First-principles data

crystal	symmetry	theory	theoretical minimum direct energy gap [eV]	measured
In2SeS	P21/m	HSE06@PBE	1.839	-
zinc-blende AlP	F-43m	HSE06	4.064	smallest direct gap = 3.62 eV (experimental value from Madelung's handbook)